Simulation summary

cubic C (No. 227) by PBEsol+D3 → calculated smallest direct gap 5.566 eV; vs expt.: smallest direct gap = 7.3 eV (ultraviolet reflectance with Kramers-Kronig analysis)
orthorhombic SiPBr (No. 46), uniaxial [001] strain of +3% by HSE06@PBE → calculated smallest direct gap 1.901 eV
rutile TiO2 (P42/mnm), +3% biaxial strain in the (100) plane by PBE0 → calculated smallest direct gap 4.098 eV; vs expt.: unstrained TiO2 (rutile, P42/mnm): smallest direct gap = 3.2 eV
h-ScN (P63/mmc) by GW (G₀W₀@PBEsol) → calculated smallest direct gap 2.185 eV; vs expt.: ScN (rock-salt, Fm-3m): smallest direct gap = 2.1 eV
rutile-type ZrO2 by GW (G₀W₀@PBEsol) → calculated smallest direct gap 5.177 eV; vs expt.: ZrO2 (monoclinic, P21/c): smallest direct gap = 5.3 eV (electron energy loss spectroscopy)
TaBiV2O10 (Pm), on the lattice of TaNbV2O10 by DFT (PBE) → calculated smallest direct gap 1.107 eV
rhombohedral K2O6BrCl (No. 160) by DFT-LDA → calculated smallest direct gap 4.288 eV
monoclinic KRbH4N2 (No. 6), uniaxial [100] strain of -1.5% by HSE06 hybrid DFT → calculated smallest direct gap 3.740 eV